SrIn$_2$O$_4$ in Fd$\bar{3}$m, #227, N at the O position (NO), 1 of 16 replaced; HSE06; theoretical widest gap in the density of states around E$_F$ 2.263 eV; theoretical energy gap between occupied and unoccupied states 2.263 eV; total spin magnetic moment of the cell 1 μB; maximum local spin moment 0.574 μB [expt.: undoped SrIn2O4 (orthorhombic, Pnma): band gap 3.8 eV (powder, UV-vis diffuse reflectance)]
Ba$_3$Ti$_2$MoO$_9$ in P$\bar{3}$m1, #164; r²SCAN; average DOS within approximately ±0.4 eV of the Fermi level 0.287 states/eV per atom
PuAl$_4$(100) surface in Imma, #74, 4.4-Å-thick slab; PBEsol (remark: not the ground state); magnetic moment per atom 1.22 μB per atom
La$_5$Si$_3$O in Fmmm, #69, neutral La-site vacancy (VLa) (17-fold site), 36-atom supercell, referenced to the pure elements; N12 (remark: doubtful: it includes the strain energy of another functional's geometry); E$_{form}$ 3.04 eV